| Compound | Space group | System | Method | Remark | Result | experiment |
|---|---|---|---|---|---|---|
| Cr1 P4 Ta2 W1 | P3m1 | - | DFT-PBEsol | - | volume 14.3 Å³ per atom | - |
| Fe2 O6 Ru1 Sb1 | R3 | - | DFT-r2SCAN | doubtful | density of states within about 0.2 eV of the Fermi level 0.372 states/eV per atom; spin polarisation near the Fermi level -84.44 %; largest spin moment on one atom 3.708 μB | - |
| 1T-HfSe₂ | P3̄m1 | under biaxial strain of +1.5% in the (0001) plane | PET-OMat-S+D3(BJ) (machine-learned potential) | - | volume 24.8 Å³ per atom | - |
| Ba1 O6 Sr1 Ti2 | Fm3̄m | - | DFT-r2SCAN | - | computed smallest direct gap 2.234 eV | Ba1 O6 Sr1 Ti2 (alloy, Pm-3m): smallest direct gap = 3.96 eV (film, optical transmittance) |
| Pd | Fm-3m | - | DFT-PBEsol | - | elastic constant C44 76.98 GPa | C44 = 71.7 GPa (at room temperature, on a single crystal) |
| Nb2 Si6 V1 | C222 | - | DFT-PBE | - | density of states within about 0.2 eV of the Fermi level 0.439 states/eV per atom | - |
| 10H-ZnS | - | - | revPBE+D3(BJ) | - | computed band gap 2.14 eV | ZnS (phase not stated): band gap = 3.8 eV (direct) |
| AlNbO4 | P21/c | at 3 GPa | PW91 | - | volume 9.5 Å³ per atom | - |
| KAlTi2O6 | Amm2 | on the lattice of KAlZr2O6 | DFT (LDA) | - | computed smallest direct gap 2.945 eV | - |
| Co3 Ni2 Si10 | Immm | - | DFT-PBE | - | lattice constant a 3.794 Å; lattice constant b 5.380 Å; lattice constant c 19.04 Å; density 4.915 g/cm³; mean distance to the nearest neighbour 2.303 Å; shortest distance from Si to its first shell of neighbours 2.285 Å | - |
| ordered Na₀.₂₅Li₀.₇₅H | Pmmm | under biaxial strain of -1.5% in the (100) plane | GW (G0W0@PBE) | - | computed smallest direct gap 5.537 eV | - |
| Al1 Ga1 In6 P8 | Pm | - | MS2 | - | computed smallest direct gap 1.221 eV | - |
| Cr2MoO9 | P4/mmm | at 5 GPa | DFT-PBEsol | - | volume 12.0 Å³ per atom | - |
| Sb1 Sc3 Te6 | R3m | - | rev-vdW-DF2 | - | volume 30.4 Å³ per atom | - |
| chalcopyrite CuAlSe₂ | I4̄2d | at the lattice parameters of CuGaSe₂ | DFT-PBE | - | mean distance to the nearest neighbour 2.448 Å; mean distance from the Al site to its 4 nearest neighbours 2.444 Å | - |
| Au1 I1 | P6₃mc | - | DFT-PBE | - | lowest optical phonon at the zone centre (negative if imaginary) 14.54 cm⁻¹ | - |
| gamma′-NbCo₃ | - | - | AM05 | - | density of states within about 0.2 eV of the Fermi level 1.051 states/eV per atom; mean Fermi velocity 2.541 10⁵ m/s | - |
| monoclinic ZrO₂ | - | under biaxial strain of +0.8% in the (100) plane | rigid-ion Morse (force field) | - | volume 11.9 Å³ per atom | unstrained ZrO2 (P21/c): volume = 11.73 Å³/atom (298 K, diffraction) |
| Co2 Ge1 Pd2 Si1 | P3m1 | -1.5% axial strain in the [0001] direction | DFT-PBEsol | - | volume 12.7 Å³ per atom | - |
| O2 Ti1 | P2₁/c | at the lattice parameters of HfO₂ | DFT-PBEsol | - | computed band gap 2.33 eV | unstrained O2 Ti1 (anatase, I41/amd): band gap = 3.3 eV (298 K, stated as direct) |
| Al2 Ga1 O6 Sc1 | R3 | R3 site ordering, fraction of unlike pairs = 50% | DFT-PBE | doubtful: it includes the strain energy of another functional's geometry | energy of formation -2.76 eV per atom | - |
| Se1 Sn1 | - | 2D form, biaxial strain ε_∥ = +4.8% | DFT-PBE | - | electron affinity 3.62 eV | - |
| La2 O6 Ru1 Sb1 | Fm3̄m | - | DFT-r2SCAN | - | density of states within about 0.2 eV of the Fermi level 0.239 states/eV per atom | - |
| N2 Sn1 Zn1 | R3m | at the lattice parameters of ZnGeN₂ | PBE0 | - | computed band gap 0.80 eV | - |